Calculated properties

GePbCSn in R3m, no. 160 by rev-vdW-DF2 → mean atomic volume 24.2 Å³/atom
Cd₄S₂SeTe in P3m1, no. 156, ordered, space group P3m1, 20% unlike pairs by Stillinger-Weber (force field) → mean atomic volume 27.6 Å³/atom
Sr₂TiNbO₆ in I4/m, no. 87, (001) in-plane biaxial strain of -3% by DFT-PBEsol → mean atomic volume 11.9 Å³/atom
1T-TiSe₂ in P3̄m1, no. 164 by DFT (LDA) → mean atomic volume 20.1 Å³/atom [experiment: volume = 21.80 Å³/atom (diffraction)]
Ba₃Mn₂O₈ in R3̄m, no. 166 by DFT-PBEsol → mean atomic volume 15.1 Å³/atom [experiment: volume = 15.53 Å³/atom (295 K, diffraction)]
In2GaAlS6 in P-6m2 by MACE-MPA-0 (machine-learned potential) → mean atomic volume 21.2 Å³/atom
RuSi in F4̄3m, no. 216 by PET-OMAD-S (machine-learned potential) → mean atomic volume 18.1 Å³/atom
InH₂F in P4/mmm, no. 123, uniaxial strain ε = -1.5% along [001] by PET-OMat-S (machine-learned potential) → mean atomic volume 15.4 Å³/atom
GeSi₂O₆ in C222, no. 21 by PET-MAD-S 1.6 (machine-learned potential) → mean atomic volume 14.5 Å³/atom
Fe3Au in Pm-3m by EAM (force field) → mean atomic volume 12.9 Å³/atom
CrMoN₂ in Pmma, no. 51 by DFT-PBEsol (remark: doubtful: the cells may differ in a second way, such as a distortion that only some of them made, so their differences needn't come from the stated change) → mean atomic volume 8.9 Å³/atom
thortveitite-type Mg2As2O7 in C2/m by DFT-r2SCAN → mean atomic volume 11.8 Å³/atom [experiment: volume = 11.77 Å³/atom (diffraction)]
Sr₂TiMnO₆ in P4/mmm, no. 123 by DFT-PBEsol → mean atomic volume 11.3 Å³/atom
Ge3N4 in P31c by DFT (LDA) → mean atomic volume 12.3 Å³/atom
Sn₃GeO₈ in Immm, no. 71, (100) in-plane biaxial strain of +0.5% by DFT-r2SCAN → mean atomic volume 11.5 Å³/atom
H₂SO₃ in P1, no. 1 by r²SCAN+D3(BJ) → mean atomic volume 10.4 Å³/atom
FeCo₄ in C2/m, no. 12, uniaxial strain ε = +2% along [100] by PET-OMat-S (machine-learned potential) → mean atomic volume 11.2 Å³/atom
Pb₃ZrTi₂O₉ in Pm, no. 6, (001) in-plane biaxial strain of +0.75% by DFT-PBEsol → mean atomic volume 13.3 Å³/atom
TaSbO₅ in Pm, no. 6 by SevenNet-0 (machine-learned potential) (remark: doubtful) → mean atomic volume 14.2 Å³/atom
CoPd in P3m1, +2% biaxial strain in the (11-20) plane by MEAM (force field) → mean atomic volume 13.4 Å³/atom
Ba₂TaSnO₆ in P4/mmm, no. 123 by DFT-PBEsol → mean atomic volume 14.5 Å³/atom
α-BeI₂ by PET-OMAD-S+D3(BJ) (machine-learned potential) → mean atomic volume 30.0 Å³/atom [experiment: volume = 34.29 Å³/atom (diffraction)]
Ta₅NbN₃ in Cm, no. 8, (001) in-plane biaxial strain of +2% by PET-MAD-S 1.6 (machine-learned potential) → mean atomic volume 13.6 Å³/atom
MnNbO₄ in Cmmm, no. 65, at 15 GPa by DFT-PBEsol → mean atomic volume 9.8 Å³/atom
AlB2-type TaB2 in P6/mmm by PET-OMAD-S (machine-learned potential) → mean atomic volume 9.0 Å³/atom [experiment: volume = 8.98 Å³/atom (diffraction)]
Ba2CeZrO6 in P4/mmm by MACE-MPA-0 (machine-learned potential) → mean atomic volume 16.7 Å³/atom
Si-III, (001) in-plane biaxial strain of -1% by EDIP (force field) → mean atomic volume 18.6 Å³/atom [experiment: unstrained Si (Ia-3): volume = 18.26 Å³/atom (diffraction)]
PdNi₃Si₄ in R3, no. 146 by MACE-MPA-0 (machine-learned potential) → mean atomic volume 11.9 Å³/atom
InGaAl₄N₆ in P3m1, no. 156, at 2.5 GPa by PET-OMat-S (machine-learned potential) → mean atomic volume 11.5 Å³/atom
TaNb4N5 in P-6m2, +2.4% biaxial strain in the (11-20) plane by DFT-PBEsol → mean atomic volume 11.0 Å³/atom
Cu₂GaAlO₄ in C2/m, no. 12 by MACE-MPA-0+D3(BJ) (machine-learned potential) → mean atomic volume 10.6 Å³/atom
Al₇GaN₄P₄ in Pm, no. 6, at 2 GPa by DFT-PBEsol → mean atomic volume 14.7 Å³/atom